WO3 (Pbcm), -1.5% uniaxial strain along [100] by DFT-HSE06 -> calculated smallest direct gap 2.747 eV; vs measured: unstrained WO3 (P21/c): smallest direct gap = 3.5 eV (direct optical gap, photoelectrochemical)
LiIO3 (P63), at 2.5 GPa by DFT-PBEsol -> calculated band gap 3.12 eV; vs measured: LiIO3 (P63) at ambient pressure: band gap = 4.43 eV (experimental indirect gap at room temperature)
AlGaMg3Se6 (R3m) by DFT-PBEsol -> shear modulus (Hill average) 14.28 GPa, Young's modulus (Hill average) 39.24 GPa, elastic constant C11 71.69 GPa, elastic constant C12 40.29 GPa, elastic constant C13 38.39 GPa
HfSiTi (P4/nmm), +1.6% [110] uniaxial strain by MACE-MPA-0 (machine-learned potential) -> lowest optical phonon at the zone centre (negative if imaginary) 92.14 cm⁻¹
BrCl (bromine(I) chloride) (Cmcm), (100) in-plane biaxial strain of -0.5% by HSE06+BSE -> binding energy of the lowest direct exciton 1.632 eV, energy of the lowest bright exciton 2.693 eV
LiRhSe2 (R-3m) by HSEsol -> calculated band gap 1.47 eV
Cu2S3Sc2Te (C2) by DFT-PBEsol (remark: doubtful) -> static permittivity 27.3
CGaMg3 (Pm-3m) by DFT-r2SCAN -> lowest optical phonon at the zone centre (negative if imaginary) 135.8 cm⁻¹, electron-phonon coupling constant λ 0.418, electrons' mean free path at 300 K 10.32 nm